Simulation summary

formula  space group  functional  result  experiment
Sc$_2$ZrRh  No. 123  DFT (r2SCAN)  maximum ρλ over the transport axes 19.8 ×10⁻¹⁶ Ω m²  -
Y$_5$MgAl$_3$  No. 193  DFT (r2SCAN)  absorption cross section per unit volume of a small sphere in water from 400 to 700 nm 20 μm²/μm³; absorption cross section per unit volume of a small sphere in water from 700 to 1350 nm 5.8 μm²/μm³  -
C$_5$H$_6$FN$_3$O$_3$  No. 11  r²SCAN+rVV10  cell volume per atom 9.2 Å³ per atom  volume = 9.76 Å³/atom (150 K, diffraction)
V$_2$O$_3$F  No. 38  r²SCAN+U  m$_e$* along b 3.1 m0; electron effective mass along c 6.8 m0; electron effective mass along a 41 m0  -